Simulation summary

Crystal  Space group  System  Functional  Calculated electronic band gap [eV]  experimental value
Be₅Pd  F4̄3m  (110)-plane biaxial strain: +1%  r²SCAN+rVV10  0.00  -
2H-ZnS  -  -  GW (G0W0 from PBE)  3.17  band gap 3.91 eV (2H, 2 K, gap at Gamma)
ordered PbMgS₁.₇₅Se₀.₂₅  Cm  (100)-plane biaxial strain: -1%  GGA-PBEsol  1.24  -
ordered Sn₀.₂₅Ge₀.₇₅Te  Cmmm  -  optB88-vdW  0.00  -
Nb2SnO6  P-3m1  at 4 GPa  GLLB-SC  1.55  Nb2SnO6 (C2/c) at ambient pressure: optical gap 2.3 eV (powder, diffuse reflectance)
Janus SnSSe  -  -  DFT-LDA  0.58  SnSSe (alloy, P-3m1): band gap 1.59 eV (nanostructure, diffuse reflectance)
Ga3AlAs4  P3m1  -  GW (G0W0 from PBE)  1.40  Ga0.75Al0.25As (alloy, F-43m): band gap 1.81 eV (film, 300 K, direct, reflectivity)
Bi₅SbSe₄Te₅  Cm  -  DFT-LDA  0.16  -
ordered Sn₀.₅Ge₀.₅Si₂N₄  Pm  -  GFN1-xTB (tight binding)  1.82  -
Ge₅Si₇  Cm  -  GGA-PBEsol  0.47  -
HfSnC₂O₈  I4̄m2  under 1.5 GPa  PBE+U  3.26  -
Mn₃Ni₂AgP₃  Amm2  -  r²SCAN  0.00  -
ordered Sc₀.₅In₀.₅N  P3m1  (0001) in-plane biaxial strain of +1.5%, no out-of-plane cell relaxation  GW (G0W0 from PBE)  1.99  -
Mo2N  I41/amd  +2.4% biaxial strain in the (001) plane, other dimensions held  GGA-PBEsol  0.00  unstrained Mo2N (phase not stated): band gap 0 eV (a metal, no gap)
HfSSe  P3m1  +3% biaxial strain in the (0001) plane  PBE+D3(BJ)  0.65  -
Ti₃NbCo₈  P4̄m2  -  PW91  0.00  -